Computed values

Q: What does MACE-MPA-0 (machine-learned potential) give for LiVO2 (I4_1/amd, no. 141)?
A: The volume is 9.6 Å³ per atom.

Q: What does MACE-MPA-0 (machine-learned potential) give for ZrVH3 (Cmcm, no. 63) (remark: doubtful: it relaxed to a cell whose proportions differ from the given one's by over 8%)?
A: The volume is 8.9 Å³ per atom.

Task: estimate the r²SCAN result for Sr2HfTiO6 (Amm2) (+1.5% biaxial strain in the (001) plane).
Answer: volume 13.4 Å³ per atom

Task: estimate the SevenNet-0 (machine-learned potential) result for PtPdSi2 (Pmc21) (-1% biaxial strain in the (001) plane).
Answer: volume 15.2 Å³ per atom

Q: What does PBE give for CoNiSi2 (P2_1, no. 4) (uniaxially strained by +1% along [001])?
A: The volume is 11.2 Å³ per atom.

Q: What does r²SCAN give for wurtzite CdSe (P63mc)?
A: The volume is 28.9 Å³ per atom.
In experiments on it, the volume is 28.05 Å³/atom (diffraction).

Task: estimate the PBE result for GaAlAsSb (P3m1).
Answer: volume 27.0 Å³ per atom

Task: estimate the PET-OMAD-S (machine-learned potential) result for AgO (P42/mmc) (-1.6% biaxial strain in the (001) plane).
Answer: volume 14.0 Å³ per atom
When unstrained AgO (C2/c) is measured, the volume is 13.33 Å³/atom (diffraction).

Q: What does PBE give for InGa3Sb4 (R3m) (at 2 GPa)?
A: The volume is 30.3 Å³ per atom.

Q: What does PBE give for Ti3Ta3Al2C4 (P-3m1, no. 164) (ε_biax = -1.2% in the (0001) plane)?
A: The volume is 12.9 Å³ per atom.

Q: What does PET-OMat-S (machine-learned potential) give for Ge2SbAuTe5 (P3m1, no. 156) (ε_biax = +2% in the (0001) plane)?
A: The volume is 28.5 Å³ per atom.

Task: estimate the LDA result for InPbTe (R-3m).
Answer: volume 35.5 Å³ per atom

Q: What does PET-MAD-S 1.6 (machine-learned potential) give for WZ InP (uniaxially strained by -1% along [0001])?
A: The volume is 25.6 Å³ per atom.
When unstrained InP (F-43m) is measured, the volume is 25.27 Å³/atom (diffraction).

Q: What does PET-OMAD-S (machine-learned potential) give for Zn2SSe (P-4m2)?
A: The volume is 20.7 Å³ per atom.

Task: estimate the LDA result for L12 Pt3Sn (Pm-3m, no. 221) (6 GPa).
Answer: volume 15.3 Å³ per atom
Measurements on Pt3Sn (Pm-3m) at ambient pressure find a volume of 16.00 Å³/atom (diffraction).

Q: What does PET-OMat-S+D3(BJ) (machine-learned potential) give for InGaAlSb3 (P3m1, no. 156)?
A: The volume is 30.9 Å³ per atom.

Task: estimate the PET-OMat-S (machine-learned potential) result for Co3NiSi8 (Cmmm, no. 65).
Answer: volume 12.8 Å³ per atom

Task: estimate the PBEsol result for AlIn3P4 (P-43m) (+2% uniaxial strain along [110]).
Answer: volume 24.2 Å³ per atom

Task: estimate the r²SCAN+rVV10 result for VWS2Se2 (P3m1).
Answer: volume 19.2 Å³ per atom

Task: estimate the vdW-DF-cx result for ordered SnSe0.5Te0.5 (R-3m, no. 166).
Answer: volume 29.6 Å³ per atom

Q: What does optB88-vdW give for IrSn2 (Fm-3m, no. 225)?
A: The volume is 22.3 Å³ per atom.
Experimentally, IrSn2 (Fm-3m) has a volume of 21.22 Å³/atom (diffraction).

Task: estimate the PET-MAD-S 1.6 (machine-learned potential) result for CdSnP2 (P3m1, no. 156) (uniaxially strained by +0.5% along [11-20]).
Answer: volume 25.8 Å³ per atom

Q: What does PBEsol give for TiWNS (P-6m2, no. 187)?
A: The volume is 12.2 Å³ per atom.

Q: What does PBEsol give for PbSrHfZrO6 (F-43m, no. 216)?
A: The volume is 14.0 Å³ per atom.

Task: estimate the SevenNet-0 (machine-learned potential) result for In2CdO4 (I4/mmm) (at 4 GPa).
Answer: volume 13.1 Å³ per atom
As measured, In2CdO4 (Fd-3m) at ambient pressure has a volume of 13.75 Å³/atom (diffraction).

Q: What does r²SCAN give for RbC8 (Fddd) (-1.2% uniaxial strain along [010])?
A: The volume is 13.2 Å³ per atom.

Q: What does rVV10 give for A15 V3Si?
A: The volume is 13.1 Å³ per atom.
Experimentally, it has a volume of 13.03 Å³/atom (diffraction).

Task: estimate the MACE-MPA-0 (machine-learned potential) result for Co2NiSn2S2 (C2/m, no. 12).
Answer: volume 15.8 Å³ per atom

Task: estimate the PBE result for Cu3NbP2Cl2 (Fmm2) (at 3 GPa).
Answer: volume 19.5 Å³ per atom

Task: estimate the r²SCAN result for TaWC2 (P4/mmm, no. 123) (ε_biax = +1.5% in the (001) plane).
Answer: volume 11.0 Å³ per atom

Q: What does PBEsol give for ZrSiO4 (P-4m2)?
A: The volume is 10.0 Å³ per atom.
Experimentally, ZrSiO4 (I41/amd) has a volume of 10.90 Å³/atom (diffraction).

Task: estimate the MACE-MPA-0 (machine-learned potential) result for KCo2Zn9 (P6/mmm, no. 191).
Answer: volume 18.1 Å³ per atom